Calculated properties

| Compound | Space group | System | Theory | Remark | Result | measured |
|---|---|---|---|---|---|---|
| hafnium gallium oxide Hf2GaO | P6_3/mmc, hexagonal | - | PBEsol | without LO-TO splitting | maximum zone-center phonon frequency (no LO-TO splitting) 463 cm^-1 | - |
| Zr2InC | R3m | - | HSE06 | - | mean atomic volume 18.2 Å^3/atom | - |
| Ca2 Cl1 H3 | P-3m1, trigonal | - | HSE06 | - | theoretical energy band gap 2.56 eV | - |
| Hg6 Mg1 Se5 Te2 | R3m, rhombohedral | - | r2SCAN | - | formation energy from the elements -0.36 eV atom⁻¹ | - |
| rhombohedral KNbO3 | R3m | - | r2SCAN0 | - | mean atomic volume 12.7 Å^3/atom | KNbO3 (P4mm): volume = 12.98 Å³/atom (diffraction) |
| AlVO4 | F-43m | -2% biaxial strain in the (001) plane | PBEsol | - | strain energy Es 3.930 meV per atom; mean in-plane stress σ∥ (positive = tensile) -1.431 GPa | - |
| ordered Cs0.5Rb0.5Li2Sb | Pmm2, orthorhombic | - | PBEsol | doubtful | hole effective mass mh* harmonically averaged over directions 0.343 mₑ | - |
| ullmannite-type IrBiS | - | - | HSE06 | - | formation energy from the elements -0.41 eV atom⁻¹ | - |